Simulation summary

According to PET-MAD-S 1.6 (machine-learned potential), TaVGe2Si2 in Amm2 has a mean atomic volume of 14.4 A^3/atom. Experimentally, unstrained Fe3Si (Fm-3m) has a volume of 11.34 Å³/atom (diffraction). According to hybrid DFT (HSE06), D03 triiron silicide (-2.4% uniaxial deformation along [110]) has a mean atomic volume of 12.1 A^3/atom. According to rMS-RPBEl, Zr6Al2P in P-62m has a mean atomic volume of 20.5 A^3/atom. According to PET-OMat-S (machine-learned potential), Ga7P4Sb3 in R3m, no. 160 has a mean atomic volume of 24.7 A^3/atom. According to DFT (r2SCAN), InGa2AlSb4 in R3m, no. 160 has a mean atomic volume of 30.6 A^3/atom. At the DFT (LDA) level, MgGeAsP in I212121, no. 24 shows a mean atomic volume of 22.7 A^3/atom. According to DFT (LDA), Cs2Li2TiTe4 in C222 has a mean atomic volume of 32.9 A^3/atom. According to hybrid DFT (HSE06), Li2Ga2Se3Te in C2, no. 5 has a mean atomic volume of 24.9 A^3/atom. Experiment gives unstrained AuAl2 (Fm-3m) a volume of 18.00 Å³/atom (diffraction). At the SCAN level, purple plague (AuAl2) in Fm-3m, no. 225 (-1.5% isotropic strain within the (111) plane) shows a mean atomic volume of 17.5 A^3/atom. According to optPBE-vdW, PdGeS4 in P2/m, no. 10 (P = 2 GPa) has a mean atomic volume of 19.5 A^3/atom. At the DFT (LDA) level, HfZr3In2 in P-3m1, no. 164 shows a mean atomic volume of 20.9 A^3/atom. At the optB88-vdW level, YZn3Al2 in P6/mmm, no. 191 shows a mean atomic volume of 18.0 A^3/atom. At the PET-OMAD-S (machine-learned potential) level, BaSrCu2Zn2 in P-3m1, no. 164 shows a mean atomic volume of 24.1 A^3/atom. According to hybrid DFT (HSE06), MgPt2Al in P4/mmm, no. 123 has a mean atomic volume of 14.9 A^3/atom. At the LAK level, CaNi3Al2 in P6/mmm (at 8 GPa) shows a mean atomic volume of 14.5 A^3/atom. At the BEEF-vdW level, Pd2AgZn in Fm-3m, no. 225 (P = 8 GPa) shows a mean atomic volume of 15.1 A^3/atom. According to DFT-PBEsol, Mg3Cu6Al2Ga in C2/m, no. 12 has a mean atomic volume of 13.8 A^3/atom. Experiment gives PdO (P42/mmc) a volume of 12.23 Å³/atom (diffraction). According to DFT (r2SCAN), palladinite (palladium oxide) has a mean atomic volume of 12.5 A^3/atom. At the DFT (LDA) level, PdZn5 in P-62m, no. 189 shows a mean atomic volume of 13.3 A^3/atom. At the DFT-PBEsol level, Zr2RhHg in P4/mmm, no. 123 shows a mean atomic volume of 18.9 A^3/atom. According to OFR2, V2Ni3Pd in Pmm2, no. 25 has a mean atomic volume of 11.8 A^3/atom. At the optB88-vdW level, BaCaAs2 in P-6m2 (-1% uniaxial strain along [1-100]) shows a mean atomic volume of 31.5 A^3/atom. At the DFT-PBEsol level, Ag2HfCl2Br4 in C2/m, no. 12 shows a mean atomic volume of 27.9 A^3/atom. According to AM05, SrSnS3 in C2/m, no. 12 has a mean atomic volume of 24.2 A^3/atom. Measurements on YPb2 (Cmcm) find a volume of 27.77 Å³/atom (diffraction). According to hybrid DFT (HSE06), YPb2 in Cmcm, no. 63 has a mean atomic volume of 28.3 A^3/atom. According to AM05, Sc2PdCu in P4/mmm has a mean atomic volume of 17.1 A^3/atom. According to DFT (r2SCAN), AsSeO in I4/mmm, no. 139 has a mean atomic volume of 16.6 A^3/atom. According to MACE-MPA-0 (machine-learned potential), InB5P3Sb3 in P3m1, no. 156 has a mean atomic volume of 17.6 A^3/atom. Experiment gives unstrained MgTe (P63mc) a volume of 32.42 Å³/atom (diffraction). According to hybrid DFT (HSE06), wurtzite magnesium telluride in P63mc, no. 186 (+1.5% isotropic strain within the (0001) plane) has a mean atomic volume of 34.3 A^3/atom. At the DFT-PBEsol level, NaAg3SnSe4 in P-43m, no. 215 shows a mean atomic volume of 28.6 A^3/atom. According to WC, Rb2CdF6 in Fm-3m has a mean atomic volume of 18.2 A^3/atom. According to HSE06+D3(BJ), HfTiSe2Te2 in P3m1, no. 156 has a mean atomic volume of 24.2 A^3/atom.